Sr4Zn2Sn3N8 [#164] / r2SCAN+rVV10 / cell volume per atom 14 Å3/atom
half-Heusler LiMnAs / r2SCAN / cell volume per atom 18 Å3/atom; vs observed: LiMnAs (P4/nmm): volume 18.72 Å³/atom (diffraction)